Computed values

PET-OMat-S (machine-learned potential) run on ordered Cd0.5Hg0.5Te [#115] finished: volume = 36.7 Å³/atom
PET-OMAD-S+D3(BJ) (machine-learned potential) run on zinc-blende ZnS [F-43m] finished: volume = 18.7 Å³/atom [experiment: volume 19.84 Å³/atom (diffraction)]
rVV10 run on Pb2Bi2Te5 [#164] finished: volume = 36.6 Å³/atom
PBE run on Bi2RuFeO6 [R3], -1.6% uniaxial strain along [0001] finished: volume = 12.7 Å³/atom